Computed values

rhombohedral BeB12C2 in R-3m, rhombohedral was studied in GGA-PBE, where its D(E) averaged from about 0.4 eV below to about 0.4 eV above EF equals 0.198 states/eV per atom.

Within GGA-PBEsol, orthorhombic HfZrV2Si2Ge2 in Pmm2, orthorhombic (-0.75% uniaxial strain along [001]) is found to have a D(E) averaged from about 0.4 eV below to about 0.4 eV above EF of 0.792 states/eV per atom and a uniaxial tensile stress (negative in compression) of -0.295 GPa.

Fe in Im-3m (spins ferromagnetic) was studied in LDA, where its D(E) averaged from about 0.4 eV below to about 0.4 eV above EF equals 1.106 states/eV per atom, its DOS spin polarization near EF equals 25.51 % and its highest spin magnetic moment among all atomic sites equals 1.919 μ_B. In experiments on Fe (bcc, Im-3m), the ordered moment is 2.22 μB (for Fe, polarised neutron diffraction).

Within WC, Chevrel-phase BaMo6S8 (-0.8% biaxial strain in the (0001) plane) (remark: doubtful) is found to have a D(E) averaged from about 0.4 eV below to about 0.4 eV above EF of 0.469 states/eV per atom.

WMoN2 in Imm2 (-1.2% uniaxial strain along [010]) was studied in GGA-PBE, where its D(E) averaged from about 0.4 eV below to about 0.4 eV above EF equals 0.548 states/eV per atom, its total energy per atom referenced to zero strain equals 2.618 meV per atom and its uniaxial tensile stress (negative in compression) equals -6.811 GPa.

cubic Nb2CN in Fd-3m, cubic was studied in vdW-DF-cx, where its D(E) averaged from about 0.4 eV below to about 0.4 eV above EF equals 0.359 states/eV per atom.

orthorhombic MnCoPt2 in Pmmm, orthorhombic (-3.6% uniaxial strain along [100]) was studied in GGA-PBEsol, where its D(E) averaged from about 0.4 eV below to about 0.4 eV above EF equals 0.998 states/eV per atom, its highest spin magnetic moment among all atomic sites equals 3.238 μ_B, its total energy per atom referenced to zero strain equals 21.23 meV per atom and its uniaxial tensile stress (negative in compression) equals -14.95 GPa.

monoclinic Pd2Ni6Ge7Si in Pm, monoclinic (+1% biaxial strain in the (001) plane) was studied in GGA-PBEsol, where its D(E) averaged from about 0.4 eV below to about 0.4 eV above EF equals 0.299 states/eV per atom, its total energy per atom referenced to zero strain equals 1.906 meV per atom and its mean in-plane normal stress in the tension-positive convention equals 2.300 GPa.

triclinic Sc2Nb2AuAg in P-1, triclinic (P-1 order) was studied in optB86b-vdW, where its D(E) averaged from about 0.4 eV below to about 0.4 eV above EF equals 0.798 states/eV per atom.

Within GGA-PBEsol, orthorhombic Hf2ZrNbO8 in Pmm2, orthorhombic (+2.4% uniaxial strain along [001]) (remark: doubtful) is found to have a D(E) averaged from about 0.4 eV below to about 0.4 eV above EF of 0.261 states/eV per atom.

TiPO4 in Cmcm was studied in GGA-PBEsol (remark: doubtful), where its D(E) averaged from about 0.4 eV below to about 0.4 eV above EF equals 0.268 states/eV per atom.

Within GGA-PBE, TaVO5 in Cmmm is found to have a D(E) averaged from about 0.4 eV below to about 0.4 eV above EF of 0.164 states/eV per atom.

Pt5B4 in P63/mmc (on the lattice of Rh5B4) was studied in RPBE, where its D(E) averaged from about 0.4 eV below to about 0.4 eV above EF equals 0.378 states/eV per atom.

ScMn6Sn6 in P6/mmm was studied in LDA, where its D(E) averaged from about 0.4 eV below to about 0.4 eV above EF equals 0.656 states/eV per atom, its DOS spin polarization near EF equals -9.12 % and its highest spin magnetic moment among all atomic sites equals 2.191 μ_B. In experiments on it, the ordered moment is 2.15 μB (powder, for Mn, 2 K, neutron diffraction).

Within r2SCAN+D3(BJ), monoclinic Sb2I2F11 in C2, monoclinic is found to have a D(E) averaged from about 0.4 eV below to about 0.4 eV above EF of 0.146 states/eV per atom.

Within LDA, tetragonal CoNi3Si8 in I4/mmm, tetragonal (remark: doubtful) is found to have a D(E) averaged from about 0.4 eV below to about 0.4 eV above EF of 0.169 states/eV per atom.

Within revPBE, Chevrel phase Mo6CaS8 (+0.8% uniaxial strain along [0001]) (remark: doubtful) is found to have a D(E) averaged from about 0.4 eV below to about 0.4 eV above EF of 0.455 states/eV per atom.

tetragonal FePt3 in P4/mmm, tetragonal (+1.6% uniaxial strain along [001]) was studied in GGA-PBEsol, where its D(E) averaged from about 0.4 eV below to about 0.4 eV above EF equals 0.960 states/eV per atom, its highest spin magnetic moment among all atomic sites equals 3.228 μ_B, its total energy per atom referenced to zero strain equals 2.227 meV per atom and its uniaxial tensile stress (negative in compression) equals 3.274 GPa. In the lab, unstrained FePt3 (Cu3Au type, Pm-3m) shows an ordered moment of 3.3 μB (for Fe, 0 K, saturation moment).

Within r²SCAN, orthorhombic W2C in Pbcn, orthorhombic is found to have a D(E) averaged from about 0.4 eV below to about 0.4 eV above EF of 0.463 states/eV per atom.

Within GGA-PBEsol, cubic KTe2O6 in Fd-3m, cubic is found to have a D(E) averaged from about 0.4 eV below to about 0.4 eV above EF of 0.071 states/eV per atom.

orthorhombic TiHf2NbSi8 in Pmm2, orthorhombic was studied in PW91, where its D(E) averaged from about 0.4 eV below to about 0.4 eV above EF equals 0.356 states/eV per atom.

Within rev-vdW-DF2, Sc4Co7Ge6 in Im-3m (+1.6% uniaxial strain along [111], other dimensions held) is found to have a D(E) averaged from about 0.4 eV below to about 0.4 eV above EF of 0.589 states/eV per atom.

trigonal CuZnO2 in P3m1, trigonal was studied in r²SCAN, where its D(E) averaged from about 0.4 eV below to about 0.4 eV above EF equals 0.637 states/eV per atom.

Within rVV10, trigonal Re4S2Se3Te3 in P3m1, trigonal is found to have a D(E) averaged from about 0.4 eV below to about 0.4 eV above EF of 0.854 states/eV per atom.

monoclinic Hf3ScTi4Si8 in Pm, monoclinic (+1.6% biaxial strain in the (001) plane) was studied in GGA-PBEsol, where its D(E) averaged from about 0.4 eV below to about 0.4 eV above EF equals 0.415 states/eV per atom, its total energy per atom referenced to zero strain equals 7.590 meV per atom and its mean in-plane normal stress in the tension-positive convention equals 4.677 GPa.

Within r²SCAN, rhombohedral VCoNiSi3 in R3m, rhombohedral (+3.6% uniaxial strain along [0001], other dimensions held) is found to have a D(E) averaged from about 0.4 eV below to about 0.4 eV above EF of 0.492 states/eV per atom, a total energy per atom referenced to zero strain of 16.62 meV per atom and a uniaxial tensile stress (negative in compression) of 10.91 GPa.

orthorhombic InAgO in Cmme, orthorhombic was studied in PW91, where its D(E) averaged from about 0.4 eV below to about 0.4 eV above EF equals 0.137 states/eV per atom.

Ti2TaNbSi8 in Cm was studied in optB88-vdW, where its D(E) averaged from about 0.4 eV below to about 0.4 eV above EF equals 0.394 states/eV per atom.

Within BLYP, orthorhombic Ga3Al3N4As2 in Pmm2, orthorhombic is found to have a D(E) averaged from about 0.4 eV below to about 0.4 eV above EF of 0.116 states/eV per atom.

Within GGA-PBE, monoclinic NbTi3O8 in P2/m, monoclinic (remark: doubtful) is found to have a D(E) averaged from about 0.4 eV below to about 0.4 eV above EF of 0.344 states/eV per atom.

Within LDA, cubic Hf4Ni7Ge6 in Im-3m, cubic is found to have a D(E) averaged from about 0.4 eV below to about 0.4 eV above EF of 0.737 states/eV per atom.

orthorhombic Ti3CN2 in Cmmm, orthorhombic was studied in GGA-PBEsol, where its D(E) averaged from about 0.4 eV below to about 0.4 eV above EF equals 0.340 states/eV per atom.